First-principles data

In2TiO5 in Pnma by HSEsol → theoretical E_gap 3.81 eV
titanium tantalum nitride (TiTaN) in P4/nmm, (001)-oriented surface by r²SCAN+rVV10 → E_surf 2.21 J/m2
marcasite-type RuSb2 by r²SCANh → theoretical lowest direct bandgap 1.01 eV, theoretical E_g^SOC 0.59 eV, D_calc 8.98 g cm⁻³, ΔE vs. competing phases -173 meV per atom; vs lab value: smallest direct gap = 0.79 eV (orthorhombic marcasite-type, single crystal, along c, infrared reflectivity), band gap = 0.3 eV (powder, 300 K, thermal activation of conductivity), density = 9.063 g/cm³ (loellingite, 298 K)
rock-salt ZrB in Fm-3m, no spin by DFT-r2SCAN → volume 14.8 Å³/atom